## Al3Rh2 (P-3m1), (10-10) surface, t_film = 10.8 Å
r2SCAN+SOC results
remark: doubtful
density of states within about 0.2 eV of the Fermi level: 0.451 states/eV per atom

## PbAgNaSe2 (P2/c)
SevenNet-l3i5 (machine-learned potential) results
formation energy: -0.54 eV per atom

## InCdCsP2 (C2/m)
HSE06 results
formation energy: -0.35 eV per atom

## GeI2 (P63mc), Ga substituting for Ge, 1 in 8
r2SCAN+rVV10 results
substitution energy: 0.02 eV

## Sn4CuAu2Co (P3m1), (11-20) surface, t_film = 4.1 Å
PBEsol results
density of states within about 0.2 eV of the Fermi level: 0.599 states/eV per atom

## AgYTeS (Cmm2)
rSCAN results
volume: 25.4 Å³ per atom

## Al6Mo2Ti7Sc (C2)
PET-OMAD-S (machine-learned potential) results
shear modulus (Hill average): 46.32 GPa
Young's modulus (Hill average): 123.1 GPa
highest zone-centre vibration of the computed cell: 373.1 cm⁻¹
energy of mixing from Sc4MoAl3 and Ti4MoAl3 in the I4/mmm structure: 3.440 meV/atom
Poisson's ratio (Hill average): 0.328
longitudinal speed of sound in a polycrystal: 6.158 km/s

## BaHfAs2 (R-3m), neutral Hf-on-Ba antisite, 28-atom cell
r2SCAN+SOC results
density of states within about 0.4 eV of the Fermi level: 0.254 states/eV per atom

## SiBiSe3 (R-3), substitutional In impurity at the Si site, site fraction 1/6
HISS results
remark: doubtful
net spin moment of the cell: 1 μB

## Al3AgCo2 (P4/mmm)
HSE06 results
bulk modulus: 140 GPa

## Ba2As (I4/mmm), (100) surface, 12.3 Å film
optB88-vdW results
computed band gap: 0.00 eV

## Zr5S2 (C2/c), (001) surface, t_film = 6.4 Å
r2SCAN+SOC results
work function: 3.49 eV

## D022 Pt3V (I4/mmm), substitutional Hf impurity at the vanadium site, site fraction 1/9
r2SCAN-L results
remark: doubtful: it includes the strain energy of another functional's geometry
substitution energy: -2.01 eV

## Pb4Ni3La4 (R3), substitutional K impurity at the La site (7-fold site), site fraction 1/12
r2SCAN results
density of states within about 0.4 eV of the Fermi level: 0.636 states/eV per atom

## GeO2 (germanium dioxide) (Pna21), (010) surface, t_film = 14.3 Å
HSE06 results
computed smallest direct gap: 4.057 eV
observed: bulk GeO2 (rutile, P42/mnm): band gap = 4.6 eV (single crystal, spectroscopic ellipsometry)

## AlMgCa (P-62m), (10-10) surface, t_film = 6.8 Å
WC results
remark: doubtful
density of states within about 0.2 eV of the Fermi level: 0.816 states/eV per atom

## Mg2AuAg (Fm-3m), (110) surface, 6.9 Å film
HSEsol results
work function: 4.05 eV

## MgZnO2 (Pmc21), P substituting for O (next to 3 Mg and 1 Zn), 1 in 16
r2SCAN+D3(BJ) results
net spin moment of the cell: 1 μB
largest spin moment on one atom: 0.408 μB

## TaRu2Rh (P4/mmm), neutral Ta-on-Rh antisite, 32-atom cell, from the pure elements
PBEsol results
formation energy: 1.04 eV

## Hf4IrCo3 (R-3m), neutral Co-on-Ir antisite, 32-atom cell
r2SCAN results
largest shift of a host atom: 0.035 Å

## MoP2 (Cmc21), Sb substituting for Mo, 1 in 12
r2SCAN results
density of states within about 0.4 eV of the Fermi level: 0.242 states/eV per atom

## LiCdBO3 (P-1)
HSE06 results
volume: 11.1 Å³ per atom
observed: volume = 10.99 Å³/atom (diffraction)

## Zn6Cu2Mn (C2/m)
PBEsol+DMFT results
remark: not the ground state
largest lasting moment of a d shell in the paramagnet: 2.905 μB
largest instantaneous moment of a d shell: 3.134 μB

## Ru2CsAs2 (I4/mmm)
r2SCAN results
volume: 24.4 Å³ per atom